Crystal  Symmetry  Case  Theory  Remark  Result  measured
RuNiAl2  P4/mmm  -1.5% uniaxial strain along [100]  GGA-PBEsol  -  lowest optical phonon at the zone centre (negative if imaginary) 169.2 cm⁻¹  -
titanium orthosilicate  Cmmm, No. 65  -  GW (G₀W₀@PBE)  -  calculated band gap 2.79 eV  -
Nb3O8Zr  Pmmm, No. 47  -  DFT-LDA  -  calculated band gap 0.00 eV  -
YScBN3  P3m1  -  PET-MAD-S 1.6 (machine-learned potential)  -  formation energy -0.70 eV/atom  -
pyrite-type AlHO2  -  Pa-3 starting geometry  GGA-PBEsol  -  mean electronic relative permittivity 3.442  -
rhombohedral tungsten(IV) sulfide  -  -  GW (G₀W₀@PBE)  -  calculated band gap 1.43 eV  optical gap 2.07 eV (3R)
I6TiV  P-31m, No. 162  uniaxial strain ∥ [0001]: -0.5%  PBE+D3(BJ)  -  volume 33.9 Å³/atom  -
HfSe2SnTe2  -  two-dimensional structure  GGA-PBE  -  mean distance to the nearest neighbour 2.757 Å; height between the outermost atoms 3.419 Å; lattice constant a 3.867 Å; lattice constant b 7.035 Å; mean distance from the Sn site to its 6 nearest neighbours 2.903 Å  -
MoNb2W  Pmm2, No. 25  -  RPBE  -  density of states within about 0.2 eV of the Fermi level 0.627 states/eV per atom  -
Sr2ZrHfO6  Amm2  started as Cm  MACE-MPA-0 (machine-learned potential)  -  formation energy -3.44 eV/atom  -
AlGa4N5  I-4, No. 82  -  HSE06@PBE  -  calculated band gap 3.52 eV  Al0.2Ga0.8N (alloy, wurtzite, P63mc): band gap 3.88 eV (film, 295 K, optical transmission)
AsSSe2Tl3  Cm, No. 8  (001) biaxial strain, ε = +1.5%  PET-OMat-S (machine-learned potential)  -  energy relative to the unstrained cell 0.436 meV/atom; mean in-plane stress, positive in tension 0.142 GPa  -
N6Ta3Ti2W  P3, No. 143  -  DFT-LDA  -  density of states within about 0.4 eV of the Fermi level 0.129 states/eV per atom  -
C5GeSi4  I-4, No. 82  uniaxial ε_[110] = -3%, ε⊥ = 0  DFT-LDA  -  hole mass (harmonic mean over directions) 0.512 m_e; energy relative to the unstrained cell 14.37 meV/atom; uniaxial stress, positive in tension -15.14 GPa  -
SSeZn2  R-3m, No. 166  -  GGA-PBEsol  -  density of states within about 0.2 eV of the Fermi level 0.208 states/eV per atom  -
Hf3S2Se2Te2  -  sheet, -0.5% biaxial strain in its plane  GGA-PBEsol  -  energy relative to the unstrained cell 0.560 meV/atom; mean in-plane stress, positive in tension -0.374 N/m  -
AgHgAsS3  Cc  -  PBE0@PBE  -  calculated smallest direct gap 2.910 eV  optical gap 1.9 eV (at an unstated temperature)
hafnium zirconate  P-4m2, No. 115  cell parameters taken from HfTiO4  PBEsol+U  -  hole mass (harmonic mean over directions) 0.977 m_e  -
wurtzite cadmium(II) selenide  P6_3mc, No. 186  uniaxial strain ∥ [0001]: +3%  Stillinger-Weber (force field)  -  lowest optical phonon at the zone centre (negative if imaginary) 72.75 cm⁻¹  -
BaAuAs  P63/mmc  on the lattice of BaAgAs  GGA-PBEsol  -  mean distance to the nearest neighbour 2.912 Å; mean distance from the Au site to its 3 nearest neighbours 2.640 Å  -
B5N6Sb  P3m1, No. 156  -  MACE-MPA-0 (machine-learned potential)  -  lowest optical phonon at the zone centre (negative if imaginary) 87.06 cm⁻¹  -
Hg4SSeTe2  Cm, No. 8  -  GGA-PBEsol  -  volume 30.8 Å³/atom  -
In3Li  Pm-3m, No. 221  -  WC  doubtful  density of states within about 0.2 eV of the Fermi level 0.451 states/eV per atom; mean Fermi velocity 10.52 10⁵ m/s  -
C2MoSi  R3m, No. 160  -  r²SCAN  doubtful: it includes the strain energy of another functional's geometry  formation energy 0.23 eV/atom  -